Computed values

MgAu8 (space group #189)
functional: DFT (r2SCAN)
formation energy per atom: -0.12 eV atom⁻¹

TbMgNi4 (space group #216)
functional: DFT (r2SCAN)
formation energy per atom: -0.35 eV atom⁻¹

Pb7PtI16 (space group #12)
functional: rev-vdW-DF2
formation energy per atom: -0.53 eV atom⁻¹

Hf(HPO3)2 (space group #14)
functional: r2SCAN+rVV10
formation energy per atom: -2.34 eV atom⁻¹

Sn3Te4 (space group R-3m)
functional: r2SCAN+rVV10
formation energy per atom: -0.25 eV atom⁻¹

LaCoSi (space group #129)
functional: DFT (PBE)
formation energy per atom: -0.68 eV atom⁻¹

Ni2OsIr2Pt (space group #123)
functional: DFT (r2SCAN)
formation energy per atom: -0.02 eV atom⁻¹

LiPb2Se6 (space group #140)
functional: r2SCAN+rVV10
formation energy per atom: -0.47 eV atom⁻¹

double perovskite strontium aluminum niobate
functional: DFT (PBEsol)
formation energy per atom: -3.10 eV atom⁻¹

actinium oxyfluoride (space group #216)
functional: DFT (r2SCAN)
formation energy per atom: -4.11 eV atom⁻¹

NiPd2Al3 (space group #65)
functional: DFT (r2SCAN)
formation energy per atom: -0.80 eV atom⁻¹

LaNi4In (space group #216)
functional: DFT (r2SCAN)
formation energy per atom: -0.26 eV atom⁻¹

tricalcium divanadate (space group #12)
functional: DFT (r2SCAN)
formation energy per atom: -3.08 eV atom⁻¹
expt.: Ca3V2O8 (R3c): formation enthalpy -3782.5 kJ/mol (298 K)

Ba(OH)Br (space group Pnma)
functional: DFT (r2SCAN)
formation energy per atom: -2.21 eV atom⁻¹

hafnium silicon telluride (space group #129)
functional: r2SCAN+rVV10
formation energy per atom: -0.81 eV atom⁻¹

AcMg3 (space group Fm-3m)
functional: DFT (PBE)
formation energy per atom: -0.06 eV atom⁻¹

AgAlSe2 (space group P3m1)
functional: r2SCAN+rVV10
formation energy per atom: -0.64 eV atom⁻¹

Bi2CdO4 (space group C2/m)
functional: r2SCAN+D4
formation energy per atom: -1.25 eV atom⁻¹

K2PdCl4 (space group P4/mmm)
functional: r2SCAN+rVV10
formation energy per atom: -1.66 eV atom⁻¹
expt.: formation enthalpy -259 kcal/mol

Co3Se8 (space group #148)
functional: DFT (r2SCAN)
formation energy per atom: -0.26 eV atom⁻¹

Sc2Ni3Sn2 (space group #160)
functional: DFT (r2SCAN)
formation energy per atom: -0.61 eV atom⁻¹

GdCl3 (space group P63/m)
functional: DFT (r2SCAN)
formation energy per atom: -2.60 eV atom⁻¹
expt.: formation enthalpy -1008 kJ/mol (298 K)

LaCO (space group C2/m)
functional: r2SCAN+rVV10
formation energy per atom: -2.15 eV atom⁻¹
expt.: formation enthalpy -1339 kJ/mol for La2O2C2 (CO equilibrium pressure over La2O3 + C)

MgB2C2 (space group R-3m)
functional: optB86b-vdW
formation energy per atom: -0.04 eV atom⁻¹